compound; symmetry; method; bulk modulus B [GPa]; experiment
trigonal mercury(I) oxide (Hg2O); No. 152; r2SCAN+rVV10; 44; -
Bi2O3; P-3m1; r2SCAN+rVV10; 132; Bi2O3 (alpha, monoclinic, P21/c): bulk modulus = 85.4 GPa (powder, 300 K, high-pressure synchrotron XRD)